Relaxed structures from a DFT study of interstitial F in Ta3N5 (Cmcm)

They can include metastable forms and reference structures, such as a clean host or a free molecule. Learned potentials proposed many of the starting structures, and made any amorphous part.

A periodic cell (FN50Ta30, charge +5), relaxed in r2SCAN with forces of up to 0.31 eV/Å left:
81
Lattice="0 -10.2616 0 0 0 10.2984 -9.6807 -5.1308 0" pbc="T T T"
Ta -9.371 -6.426 0.461
Ta -7.795 -11.63 0.618
Ta -4.122 -11.641 0.627
Ta -5.709 -6.505 0.59
Ta -1.912 -6.532 0.667
N -9.679 -12.305 0.759
N -5.889 -12.246 0.754
N -7.647 -7.105 0.848
N -3.828 -7.137 0.795
N -1.831 -4.58 1.139
N -1.831 -1.331 1.063
N -7.77 -9.794 1.209
N -4.037 -9.794 1.232
N -5.799 -4.67 1.206
N -9.566 -14.92 1.256
N -1.734 -10.583 1.644
F -0.082 -2.709 2.373
N -3.868 -2.575 2.461
Ta -9.639 -13.372 2.635
N -7.731 -12.713 2.595
Ta -7.513 -8.34 2.604
Ta -3.809 -8.308 2.615
N -5.731 -7.688 2.602
N -1.899 -7.545 2.599
Ta -5.839 -3.217 2.605
Ta -2.128 -3.408 2.718
N -7.648 -9.828 3.942
N -3.757 -9.839 3.936
N -0.004 -9.801 3.942
N -5.785 -4.697 3.944
N -2.19 -4.758 3.991
N -7.816 -7.117 4.24
N -1.857 -2.054 4.282
N -9.649 -12.265 4.434
N -5.738 -12.275 4.375
N -3.887 -7.167 4.415
Ta -7.675 -11.682 4.546
Ta -3.825 -11.666 4.583
Ta -1.94 -6.626 4.608
Ta -5.819 -6.541 4.569
Ta -0.001 -1.339 4.675
Ta -9.635 -13.991 5.782
Ta -7.746 -8.959 5.775
Ta -3.886 -8.921 5.778
Ta -5.758 -3.799 5.786
Ta -1.919 -3.813 5.84
N -7.69 -13.436 5.927
N -9.667 -8.313 5.93
N -5.826 -8.318 5.91
N -1.926 -8.319 5.918
N -3.83 -3.184 5.941
N -7.721 -10.777 6.387
N -3.851 -10.785 6.38
N -5.84 -5.655 6.378
N -1.851 -5.662 6.402
N -9.677 -5.619 6.408
N -9.651 -13.01 7.734
Ta -7.676 -12.298 7.724
N -7.747 -7.877 7.744
N -3.873 -7.892 7.725
Ta -9.632 -7.185 7.726
Ta -5.803 -7.192 7.726
Ta -1.94 -7.218 7.73
N -1.908 -2.752 7.726
N -5.747 -12.986 7.759
Ta -3.826 -12.278 7.75
N -9.48 -5.581 9.042
N -7.799 -10.76 9.066
N -3.829 -10.766 9.108
N -1.981 -5.687 9.054
N -5.718 -5.64 9.067
N -7.701 -13.429 9.543
N -5.815 -8.307 9.548
Ta -1.926 -3.892 9.546
Ta -9.633 -13.941 9.61
N -1.925 -8.29 9.577
N -0.032 -3.077 9.626
Ta -7.741 -8.936 9.671
Ta -3.883 -8.897 9.681
Ta -5.773 -3.793 9.652
N -3.786 -3.129 9.661

A periodic cell (FN50Ta30, charge +4, atomic moments summing to 0.8 μB), relaxed in r2SCAN with forces of up to 0.24 eV/Å left:
81
Lattice="0 -10.2616 0 0 0 10.2984 -9.6807 -5.1308 0" pbc="T T T"
Ta -5.801 -6.889 0.513
Ta -7.889 -11.549 0.631
Ta -3.718 -11.549 0.63
Ta -9.66 -6.442 0.621
Ta -1.945 -6.447 0.612
N -7.769 -7.095 0.739
N -3.844 -7.082 0.743
N -0.016 -7.032 0.742
N -1.913 -1.894 0.745
F -5.807 -11.612 0.781
N -5.819 -3.849 0.959
N -9.633 -14.844 1.201
N -7.911 -9.722 1.214
N -3.729 -9.718 1.209
N -1.988 -4.584 1.2
N -5.842 -4.932 1.441
N -7.688 -12.627 2.517
N -3.927 -2.37 2.507
Ta -7.801 -8.211 2.583
Ta -3.827 -8.215 2.584
Ta 0.001 -8.214 2.578
N -5.809 -7.572 2.564
N -1.909 -7.51 2.566
Ta -1.949 -3.082 2.582
N -0.027 -2.37 2.567
Ta -5.81 -13.251 2.919
N -9.662 -14.852 3.913
N -7.763 -9.714 3.92
N -3.845 -9.716 3.92
N -1.939 -4.591 3.914
N -5.805 -4.597 3.964
N -9.668 -12.176 4.36
N -7.751 -7.043 4.373
N -3.865 -7.041 4.372
N -1.95 -1.916 4.358
N -5.808 -12.094 4.481
Ta -7.793 -11.534 4.55
Ta -5.806 -6.515 4.536
Ta -1.92 -6.446 4.518
Ta -0.013 -1.314 4.518
Ta -3.823 -11.534 4.559
Ta -9.664 -13.986 5.752
Ta -7.783 -8.802 5.757
Ta -3.831 -8.801 5.756
Ta -5.81 -3.722 5.817
Ta -1.948 -3.722 5.755
N -7.742 -13.371 5.905
N -5.805 -8.212 5.872
N -1.912 -8.215 5.899
N -3.868 -3.107 5.904
N -0.017 -3.082 5.896
N -7.798 -10.659 6.364
N -3.817 -10.657 6.365
N -5.812 -5.56 6.42
N -1.924 -5.561 6.362
N -0.021 -0.429 6.363
N -5.803 -12.834 7.605
N -9.659 -12.899 7.73
Ta -7.797 -12.162 7.686
Ta -3.8 -12.167 7.688
N -7.755 -7.803 7.724
N -3.858 -7.799 7.722
Ta -5.802 -7.156 7.686
Ta -1.916 -7.088 7.705
N -1.949 -2.638 7.727
Ta -0.006 -1.955 7.708
N -7.839 -10.709 9.07
N -3.767 -10.708 9.067
N -5.805 -5.713 9.143
N -9.623 -5.561 9.06
N -1.983 -5.561 9.058
Ta -5.807 -3.808 9.165
N -5.806 -8.382 9.514
N -1.879 -8.24 9.525
N -0.058 -3.108 9.523
Ta -9.634 -13.991 9.646
N -7.631 -13.361 9.557
Ta -7.861 -8.87 9.637
Ta -3.765 -8.874 9.632
N -3.98 -3.092 9.554
Ta -1.985 -3.733 9.656

A periodic cell (FN50Ta30, charge +5), relaxed in r2SCAN with forces of up to 0.16 eV/Å left:
81
Lattice="0 -10.2616 0 0 0 10.2984 -9.6807 -5.1308 0" pbc="T T T"
Ta -7.782 -11.593 0.615
Ta -9.674 -6.461 0.589
Ta -5.837 -6.504 0.641
Ta -1.931 -6.505 0.636
Ta -3.881 -11.588 0.675
N -5.833 -12.199 0.788
N -7.772 -7.09 0.763
N -3.89 -7.083 0.759
N -0.01 -7.098 0.752
N -1.944 -1.931 0.776
N -9.671 -14.896 1.21
N -7.774 -9.755 1.209
N -3.917 -9.738 1.225
N -1.869 -4.625 1.234
N -5.796 -4.627 1.262
Ta -5.852 -13.326 2.463
Ta -1.923 -3.068 2.462
N -3.895 -2.359 2.521
N -7.755 -12.676 2.559
Ta -7.763 -8.248 2.561
Ta -3.891 -8.221 2.562
Ta -0.018 -8.25 2.556
N -1.949 -7.556 2.564
N -5.83 -7.518 2.578
N -0.027 -2.46 2.588
N -7.684 -9.808 3.911
N -3.868 -9.788 3.892
N -0.052 -9.794 3.92
F -6.378 -4.713 3.888
N -2.435 -4.689 3.951
N -3.758 -4.472 4.26
N -5.796 -12.429 4.44
Ta -3.881 -11.607 4.388
N -3.896 -7.193 4.418
N -7.784 -7.134 4.39
N -0.005 -7.082 4.36
N -1.992 -2.103 4.449
Ta -7.736 -11.66 4.511
Ta -0.029 -1.389 4.497
Ta -5.838 -6.665 4.602
Ta -1.923 -6.632 4.586
N -3.934 -3.827 5.34
Ta -7.725 -8.942 5.744
Ta -3.888 -8.94 5.786
Ta -0.058 -8.945 5.763
N -7.84 -13.454 5.931
N -9.631 -8.343 5.912
N -5.811 -8.253 5.864
N -1.973 -8.282 5.885
Ta -1.784 -3.736 5.91
Ta -5.983 -3.678 5.978
N -3.936 -10.88 6.279
N -5.842 -5.599 6.298
N -1.829 -5.633 6.345
N -7.705 -10.774 6.351
N -0.074 -0.515 6.35
N -2.038 -2.686 7.616
N -5.739 -12.953 7.65
N -7.739 -7.775 7.705
N -3.898 -7.839 7.703
N -0.038 -7.791 7.722
Ta -9.631 -7.109 7.74
Ta -7.842 -12.231 7.759
Ta -5.815 -7.079 7.752
Ta -1.966 -7.105 7.751
Ta -3.862 -12.076 7.872
N -7.795 -10.714 9.066
N -3.841 -10.667 9.104
N -9.676 -5.59 9.059
N -5.805 -5.578 9.083
N -2.03 -5.592 9.082
N -7.726 -13.401 9.503
N -1.945 -8.252 9.55
N -5.838 -8.238 9.542
N -0.048 -3.144 9.488
N -3.886 -3.106 9.573
Ta -7.778 -8.859 9.674
Ta -0.006 -8.859 9.674
Ta -3.895 -8.783 9.718
Ta -1.969 -3.763 9.689
Ta -5.802 -3.75 9.702

A periodic cell (FN50Ta30, charge +4, atomic moments summing to 0.7 μB), relaxed in r2SCAN with forces of up to 0.93 eV/Å left:
81
Lattice="0 -10.2616 0 0 0 10.2984 -9.6807 -5.1308 0" pbc="T T T"
Ta -7.778 -11.85 0.513
Ta -3.888 -11.615 0.61
Ta -5.791 -6.477 0.583
Ta -1.963 -6.491 0.595
Ta -0.057 -1.381 0.596
N -7.76 -7.214 0.691
N -3.898 -7.089 0.725
N -1.958 -1.972 0.737
N -5.834 -12.186 0.774
N -0.051 -7.123 0.756
F -8.236 -9.762 1.21
N -3.858 -9.758 1.201
N -0.008 -9.798 1.195
N -5.843 -4.632 1.184
N -1.964 -4.645 1.202
Ta -0.059 -8.28 2.542
Ta -3.878 -8.222 2.543
Ta -7.721 -8.095 2.513
N -5.831 -7.382 2.541
Ta -1.976 -3.12 2.545
N -0.008 -2.403 2.546
N -7.781 -12.702 2.561
N -1.98 -7.587 2.554
Ta -5.814 -3.13 2.563
N -3.888 -2.439 2.552
N -6.392 -9.878 2.826
N -7.277 -10.006 3.627
N -3.922 -9.773 3.902
N -0.005 -9.802 3.916
N -5.838 -4.662 3.913
N -1.955 -4.649 3.901
N -5.811 -12.275 4.377
N -7.759 -7.295 4.375
N -3.904 -7.103 4.375
N -0.051 -7.109 4.351
N -1.954 -1.975 4.361
Ta -3.893 -11.638 4.508
Ta -5.801 -6.506 4.517
Ta -1.972 -6.497 4.509
Ta -0.051 -1.403 4.488
Ta -7.792 -11.934 4.613
Ta -3.89 -8.909 5.743
Ta -1.974 -3.775 5.734
Ta -0.081 -8.937 5.758
Ta -5.784 -3.781 5.754
N -7.771 -13.429 5.889
N -5.825 -8.318 5.915
N -1.956 -8.303 5.901
N -3.895 -3.167 5.905
N -0.033 -3.172 5.9
Ta -7.777 -8.788 5.963
N -7.823 -10.719 6.235
N -3.89 -10.749 6.346
N -1.958 -5.616 6.345
N -0.042 -0.504 6.345
N -5.825 -5.622 6.356
N -9.659 -12.936 7.711
N -5.876 -12.922 7.706
Ta -7.764 -12.171 7.711
Ta -3.923 -12.245 7.708
N -7.775 -7.832 7.704
N -3.861 -7.786 7.702
Ta -5.704 -7.11 7.705
Ta -1.916 -7.116 7.702
N -1.998 -2.672 7.704
Ta -0.149 -1.98 7.705
N -5.809 -5.59 9.033
N -0.061 -0.481 9.046
N -7.735 -10.701 9.143
N -3.915 -10.739 9.06
N -1.94 -5.61 9.056
Ta -7.786 -8.775 9.471
N -5.831 -8.292 9.502
N -1.961 -8.297 9.504
N -3.907 -3.15 9.523
N -0.042 -3.156 9.489
N -7.774 -13.366 9.571
Ta -5.796 -3.76 9.644
Ta -3.891 -8.899 9.663
Ta -0.083 -8.904 9.65
Ta -1.98 -3.764 9.665

A periodic cell (FN50Ta30, charge +4, atomic moments summing to 0.7 μB), relaxed in r2SCAN with forces of up to 0.44 eV/Å left:
81
Lattice="0 -10.2616 0 0 0 10.2984 -9.6807 -5.1308 0" pbc="T T T"
Ta -7.782 -11.596 0.617
Ta -9.677 -6.474 0.59
Ta -5.828 -6.51 0.635
Ta -1.936 -6.51 0.631
Ta -3.878 -11.606 0.673
N -0.013 -7.1 0.745
N -5.834 -12.208 0.784
N -7.766 -7.088 0.761
N -3.887 -7.099 0.75
N -1.942 -1.947 0.787
N -9.672 -14.903 1.208
N -7.762 -9.756 1.208
N -3.931 -9.755 1.212
N -1.869 -4.638 1.243
N -5.785 -4.634 1.266
Ta -5.851 -13.331 2.476
N -7.761 -12.669 2.548
Ta -1.934 -3.08 2.5
N -3.899 -2.361 2.521
Ta -3.889 -8.251 2.562
Ta -7.753 -8.242 2.572
Ta -0.021 -8.249 2.552
N -1.953 -7.566 2.558
N -5.814 -7.514 2.57
N -0.019 -2.475 2.588
N -7.69 -9.801 3.908
N -3.88 -9.824 3.889
N -0.036 -9.785 3.918
F -6.44 -4.705 3.866
N -2.483 -4.688 3.961
N -5.824 -12.426 4.424
Ta -3.879 -11.655 4.42
N -3.884 -7.229 4.403
N -7.756 -7.121 4.381
N -0.015 -7.077 4.351
N -3.841 -4.485 4.37
N -1.96 -2.064 4.416
Ta -7.746 -11.653 4.511
Ta -0.01 -1.383 4.494
Ta -5.79 -6.613 4.59
Ta -1.939 -6.603 4.572
N -3.915 -3.679 5.444
Ta -7.73 -8.915 5.742
Ta -3.888 -8.948 5.764
Ta -0.053 -8.931 5.755
N -5.804 -8.232 5.85
N -7.836 -13.435 5.938
N -9.644 -8.324 5.898
N -1.975 -8.285 5.889
Ta -1.826 -3.749 5.882
Ta -5.953 -3.657 5.987
N -3.946 -10.874 6.293
N -7.71 -10.757 6.349
N -5.853 -5.585 6.299
N -1.774 -5.633 6.35
N -0.057 -0.504 6.353
N -2.022 -2.69 7.621
N -5.751 -12.941 7.668
N -7.739 -7.781 7.698
N -3.901 -7.839 7.701
N -0.038 -7.794 7.726
Ta -9.642 -7.118 7.722
Ta -5.814 -7.08 7.737
Ta -1.962 -7.11 7.74
Ta -7.843 -12.227 7.753
Ta -3.847 -12.097 7.86
N -7.797 -10.713 9.065
N -3.813 -10.685 9.094
N -5.804 -5.581 9.079
N -2.032 -5.597 9.081
N -0.005 -0.469 9.059
N -7.729 -13.406 9.502
N -1.945 -8.263 9.542
N -5.836 -8.243 9.533
N -0.043 -3.148 9.491
N -3.884 -3.121 9.572
Ta -7.776 -8.86 9.677
Ta -0.007 -8.869 9.67
Ta -3.894 -8.8 9.704
Ta -5.804 -3.755 9.705
Ta -1.962 -3.771 9.703

A periodic cell (FN100Ta60, charge +5), relaxed in r2SCAN with forces of up to 0.11 eV/Å left:
161
Lattice="5.8084 -5.1308 10.2984 5.8084 -5.1308 -10.2984 13.553 5.1308 0" pbc="T T T"
Ta 15.488 -1.351 -9.733
N 13.541 -1.973 -9.536
N 5.816 -4.658 -9.092
Ta 13.552 -3.087 -7.868
N 15.487 -2.385 -7.794
Ta 9.669 -3.131 -7.735
N 11.623 -2.441 -7.743
N 5.764 -4.686 -6.4
N 9.65 -4.668 -6.388
F 13.016 -4.728 -6.413
N 15.502 0.446 -6.43
N 13.578 -2.179 -5.865
N 17.391 -2.113 -5.864
N 9.681 -1.982 -5.928
N 21.289 -1.991 -5.915
Ta 15.492 -1.368 -5.928
Ta 9.674 -6.523 -5.788
Ta 7.736 -1.395 -5.782
Ta 11.619 -1.414 -5.796
Ta 19.351 -1.389 -5.798
N 15.456 -3.834 -4.954
Ta 9.607 -3.798 -4.558
Ta 5.786 -3.791 -4.545
Ta 15.491 1.313 -4.528
Ta 17.613 -3.76 -4.393
N 3.862 -3.211 -4.385
N 7.716 -3.16 -4.389
N 11.53 -3.216 -4.367
N 19.436 -3.229 -4.4
N 13.568 1.912 -4.383
Ta 13.388 -3.693 -4.335
N 13.533 -5.619 -4.006
N 15.466 -0.647 -4.03
N 11.619 -0.531 -3.95
N 19.352 -0.525 -3.96
N 9.648 -5.636 -3.944
N 7.737 -0.504 -3.921
N 13.638 -2.698 -2.671
N 17.339 -2.7 -2.696
N 11.643 -7.841 -2.595
Ta 9.71 -7.139 -2.578
N 5.799 -2.733 -2.576
N 9.664 -2.672 -2.568
N 21.303 -2.669 -2.591
Ta 3.87 -2.051 -2.576
Ta 7.716 -2.025 -2.57
Ta 11.535 -1.996 -2.552
Ta 19.413 -1.99 -2.561
N 11.626 2.385 -2.578
N 15.493 2.361 -2.582
Ta 13.569 3.076 -2.587
Ta 13.566 -7.125 -2.548
Ta 15.511 -1.839 -2.433
N 21.278 -5.617 -1.259
N 9.715 -5.614 -1.237
N 13.571 -5.613 -1.243
N 17.373 -5.625 -1.24
N 3.868 -0.507 -1.233
N 7.723 -0.499 -1.203
N 11.59 -0.494 -1.214
N 15.533 -0.46 -1.177
N 19.365 -0.491 -1.239
N 9.678 -8.309 -0.79
N 13.558 -8.289 -0.776
N 11.654 -3.159 -0.791
N 19.325 -3.176 -0.818
N 9.686 1.961 -0.759
N 13.558 1.957 -0.76
Ta 21.289 -3.757 -0.655
N 3.88 -3.169 -0.749
N 7.756 -3.165 -0.75
N 15.49 -3.153 -0.74
Ta 7.753 1.348 -0.656
Ta 11.627 1.365 -0.656
Ta 11.615 -8.901 -0.647
Ta 5.815 -3.764 -0.617
Ta 9.693 -3.771 -0.618
Ta 13.576 -3.785 -0.567
Ta 17.407 -3.789 -0.582
Ta 15.499 1.428 -0.562
Ta 9.684 -6.517 0.6
Ta 13.542 -6.542 0.616
Ta 17.378 -6.522 0.601
Ta 3.898 -1.375 0.619
Ta 7.761 -1.4 0.635
Ta 11.636 -1.388 0.636
Ta 19.359 -1.381 0.615
Ta 13.581 3.777 0.585
N 11.614 -7.128 0.742
N 21.295 -1.988 0.726
Ta 15.502 -1.395 0.715
N 11.623 3.171 0.744
N 15.478 -7.122 0.754
N 5.822 -1.986 0.766
N 9.701 -1.986 0.765
N 13.562 -1.987 0.776
N 17.434 -1.995 0.77
N 15.497 3.142 0.764
N 5.809 -4.67 1.217
N 9.69 -4.667 1.213
N 13.555 -4.674 1.217
N 17.421 -4.67 1.212
N 21.285 -4.65 1.189
N 3.887 0.474 1.211
N 11.691 0.479 1.242
N 15.482 0.472 1.242
N 7.8 0.471 1.266
Ta 11.643 2.05 2.442
Ta 21.303 -3.121 2.528
Ta 11.602 -8.263 2.559
N 9.676 -7.565 2.555
N 13.545 -7.571 2.564
Ta 9.686 -3.152 2.558
Ta 5.804 -3.147 2.567
Ta 13.557 -3.145 2.577
Ta 17.457 -3.144 2.581
N 3.875 -2.455 2.567
N 11.628 -2.465 2.575
N 15.51 -2.455 2.57
N 7.751 -2.447 2.58
N 19.376 -2.443 2.561
Ta 15.505 1.997 2.592
N 13.544 2.657 2.572
N 5.827 -4.692 3.92
N 9.674 -4.69 3.921
N 13.56 -4.665 3.929
N 17.489 -4.703 3.906
N 15.539 0.453 3.926
N 11.158 0.435 3.962
N 9.826 0.659 4.258
N 11.607 -7.143 4.385
N 21.302 -2.079 4.409
N 5.792 -2.024 4.382
N 9.686 -2.029 4.388
N 13.575 -1.96 4.364
N 17.449 -2.027 4.388
Ta 9.676 -6.542 4.52
Ta 15.524 -1.404 4.534
Ta 19.381 -1.41 4.523
Ta 7.738 -1.576 4.611
Ta 11.647 -1.527 4.582
Ta 5.787 -3.815 5.761
Ta 9.704 -3.816 5.761
Ta 13.593 -3.809 5.772
Ta 17.448 -3.806 5.757
Ta 15.561 1.323 5.757
N 3.895 -3.182 5.915
N 7.746 -3.151 5.854
N 11.629 -3.17 5.875
N 15.504 -3.193 5.902
N 11.758 -0.526 6.346
N 9.667 -5.651 6.371
N 15.546 -0.52 6.367
N 19.375 -0.527 6.369
N 9.683 -2.715 7.694
N 13.555 -2.742 7.726
Ta 11.622 -2.025 7.743
Ta 15.499 -2.046 7.713
N 19.384 -0.501 9.058
N 11.621 -3.173 9.536
Ta 9.68 -3.792 9.659

A periodic cell (FN100Ta60, charge +4, atomic moments summing to 0.7 μB), relaxed in r2SCAN with forces of up to 0.27 eV/Å left:
161
Lattice="5.8084 -5.1308 10.2984 5.8084 -5.1308 -10.2984 13.553 5.1308 0" pbc="T T T"
Ta 15.489 -1.356 -9.721
N 13.537 -1.975 -9.532
N 5.815 -4.66 -9.089
Ta 13.548 -3.084 -7.853
N 11.611 -2.432 -7.75
N 15.48 -2.371 -7.789
Ta 9.667 -3.127 -7.736
N 5.788 -4.676 -6.394
N 9.655 -4.663 -6.385
F 12.944 -4.72 -6.428
N 15.481 0.432 -6.418
N 15.541 -4.457 -5.902
N 13.548 -2.172 -5.883
N 17.417 -2.067 -5.896
N 9.675 -1.98 -5.926
N 21.299 -1.99 -5.918
Ta 15.491 -1.403 -5.892
Ta 9.688 -6.519 -5.787
Ta 7.732 -1.391 -5.778
Ta 11.612 -1.409 -5.791
Ta 19.358 -1.385 -5.794
N 15.479 -3.63 -4.828
Ta 9.619 -3.791 -4.554
Ta 5.788 -3.785 -4.542
Ta 15.485 1.308 -4.54
Ta 17.568 -3.764 -4.414
N 3.857 -3.216 -4.384
N 7.721 -3.156 -4.385
N 11.535 -3.192 -4.357
N 19.417 -3.203 -4.402
N 13.563 1.92 -4.384
Ta 13.416 -3.674 -4.327
N 13.521 -5.601 -4
N 15.46 -0.63 -4.009
N 19.355 -0.514 -3.953
N 9.66 -5.632 -3.942
N 7.728 -0.496 -3.92
N 11.612 -0.518 -3.943
N 13.621 -2.688 -2.651
N 17.355 -2.698 -2.678
N 11.642 -7.841 -2.596
Ta 9.705 -7.143 -2.58
Ta 13.563 -7.12 -2.554
N 5.796 -2.727 -2.576
N 9.657 -2.669 -2.561
N 21.303 -2.675 -2.59
Ta 3.864 -2.049 -2.578
Ta 7.712 -2.02 -2.568
Ta 11.532 -1.991 -2.551
Ta 19.404 -1.996 -2.571
N 11.622 2.393 -2.574
N 15.488 2.368 -2.579
Ta 13.566 3.082 -2.586
Ta 15.519 -1.857 -2.442
N 21.285 -5.616 -1.255
N 9.706 -5.618 -1.237
N 13.566 -5.611 -1.242
N 17.37 -5.623 -1.24
N 3.866 -0.505 -1.233
N 7.72 -0.494 -1.202
N 11.585 -0.488 -1.209
N 15.54 -0.468 -1.184
N 19.361 -0.491 -1.237
N 9.678 -8.309 -0.788
N 13.553 -8.288 -0.778
N 11.646 -3.162 -0.79
N 19.33 -3.176 -0.812
N 9.683 1.963 -0.755
N 13.555 1.955 -0.758
N 3.878 -3.168 -0.749
N 7.752 -3.164 -0.75
N 15.488 -3.158 -0.738
Ta 11.613 -8.904 -0.642
Ta 5.813 -3.767 -0.615
Ta 9.689 -3.774 -0.618
Ta 13.569 -3.781 -0.567
Ta 17.41 -3.786 -0.586
Ta 21.288 -3.76 -0.649
Ta 7.751 1.352 -0.648
Ta 11.625 1.368 -0.635
Ta 15.497 1.42 -0.567
Ta 9.678 -6.521 0.602
Ta 13.537 -6.538 0.616
Ta 17.375 -6.519 0.603
Ta 3.896 -1.375 0.619
Ta 7.762 -1.398 0.637
Ta 11.631 -1.383 0.639
Ta 19.361 -1.378 0.616
Ta 13.573 3.768 0.595
N 11.61 -7.128 0.744
N 15.472 -7.119 0.749
N 21.293 -1.99 0.734
Ta 15.502 -1.396 0.709
N 5.822 -1.98 0.766
N 9.698 -1.988 0.761
N 13.559 -1.985 0.774
N 17.434 -1.992 0.771
N 15.496 3.141 0.762
N 11.619 3.163 0.758
N 5.814 -4.666 1.218
N 9.686 -4.671 1.212
N 13.546 -4.671 1.22
N 17.421 -4.668 1.214
N 21.284 -4.652 1.193
N 3.881 0.476 1.211
N 15.483 0.47 1.239
N 7.808 0.473 1.273
N 11.686 0.475 1.256
Ta 21.298 -3.132 2.544
Ta 11.624 2.045 2.487
Ta 11.602 -8.263 2.563
N 9.673 -7.577 2.558
N 13.542 -7.564 2.564
Ta 9.685 -3.154 2.558
Ta 5.811 -3.134 2.574
Ta 13.551 -3.138 2.58
Ta 17.453 -3.14 2.583
N 3.88 -2.451 2.568
N 11.624 -2.459 2.573
N 15.505 -2.451 2.571
N 7.756 -2.433 2.577
N 19.373 -2.444 2.565
Ta 15.503 2.001 2.592
N 13.545 2.65 2.57
N 5.829 -4.684 3.918
N 9.665 -4.697 3.916
N 13.556 -4.659 3.93
N 17.477 -4.693 3.911
N 15.526 0.458 3.926
N 11.093 0.446 3.978
N 11.605 -7.135 4.386
N 9.69 -2.062 4.378
N 21.297 -2.068 4.406
N 5.81 -2.014 4.382
N 13.561 -1.952 4.361
N 17.442 -2.013 4.388
Ta 9.671 -6.54 4.522
Ta 15.513 -1.395 4.536
Ta 19.376 -1.401 4.526
Ta 7.771 -1.519 4.605
Ta 11.63 -1.484 4.574
Ta 5.796 -3.797 5.756
Ta 9.7 -3.809 5.756
Ta 13.58 -3.798 5.772
Ta 17.441 -3.796 5.76
N 7.752 -3.122 5.847
Ta 15.543 1.336 5.759
N 3.893 -3.182 5.909
N 11.621 -3.16 5.881
N 15.496 -3.184 5.902
N 9.661 -5.65 6.37
N 11.802 -0.517 6.355
N 15.53 -0.511 6.369
N 19.383 -0.515 6.37
N 9.679 -2.711 7.698
N 13.555 -2.742 7.731
Ta 11.624 -2.024 7.74
Ta 15.498 -2.04 7.717
N 19.375 -0.503 9.064
N 11.618 -3.172 9.536
Ta 9.676 -3.788 9.658

A periodic cell (FN50Ta30, charge +5), relaxed in r2SCAN with forces of up to 0.52 eV/Å left:
81
Lattice="0 -10.2616 0 0 0 10.2984 -9.6807 -5.1308 0" pbc="T T T"
Ta -3.917 -11.595 0.604
Ta -5.83 -6.483 0.617
Ta -1.942 -6.453 0.597
Ta -0.068 -1.331 0.595
N -5.848 -12.245 0.734
Ta -7.791 -11.609 0.652
N -7.787 -7.076 0.72
N -3.894 -7.078 0.716
N -2.001 -1.945 0.73
N -0.02 -7.064 0.755
N -3.872 -9.756 1.218
N -7.826 -9.747 1.233
N -0.009 -9.742 1.197
N -5.819 -4.634 1.184
N -2.027 -4.609 1.192
Ta -7.867 -8.172 2.524
Ta -3.833 -8.212 2.525
N -5.839 -7.484 2.54
Ta -5.848 -3.129 2.496
Ta -1.997 -3.084 2.529
N -0.06 -2.378 2.542
N -7.762 -12.652 2.561
Ta -0.027 -8.242 2.566
N -1.94 -7.533 2.557
N -3.94 -2.401 2.587
N -7.851 -9.665 3.878
N -3.896 -9.687 3.903
N -0.053 -9.74 3.907
N -1.882 -4.603 3.887
N -5.878 -4.605 4.033
Ta -5.834 -6.547 4.285
N -9.679 -12.238 4.44
N -5.884 -12.148 4.402
Ta -3.82 -11.513 4.449
Ta -7.846 -11.447 4.374
N -7.782 -7.077 4.378
N -3.888 -7.029 4.357
N -1.954 -1.917 4.358
Ta -1.955 -6.437 4.477
Ta -0.026 -1.313 4.516
Ta -5.684 -3.351 5.599
Ta -1.886 -3.711 5.72
Ta -0.222 -8.864 5.758
Ta -7.768 -8.814 5.79
Ta -3.967 -8.828 5.779
N -3.833 -3.099 5.815
F -7.775 -13.741 5.906
N -2.031 -8.292 5.897
N -9.678 -8.245 5.9
N -5.858 -8.056 5.902
N -7.731 -10.773 6.259
N -3.972 -10.695 6.321
N -1.974 -5.586 6.322
N -5.112 -5.583 6.376
N -0.094 -0.451 6.356
N -4.269 -5.237 7.063
N -9.656 -12.881 7.587
N -5.888 -12.907 7.582
Ta -3.877 -12.183 7.725
N -3.887 -7.85 7.748
N -7.801 -7.84 7.732
Ta -1.929 -7.105 7.735
N -1.984 -2.644 7.68
Ta -0.06 -1.963 7.717
Ta -7.785 -12.086 7.805
Ta -5.878 -7.286 7.943
N -5.959 -5.628 9.018
N -1.939 -5.584 9.045
N -7.787 -10.686 9.083
N -3.875 -10.712 9.061
N -0.016 -0.447 9.056
N -7.769 -13.358 9.507
N -1.91 -8.257 9.503
N -3.954 -3.138 9.462
N -0.078 -3.128 9.525
N -5.841 -8.34 9.566
Ta -5.87 -3.725 9.637
Ta -9.677 -14.004 9.679
Ta -3.819 -8.863 9.666
Ta -7.873 -8.836 9.733
Ta -2.013 -3.728 9.651
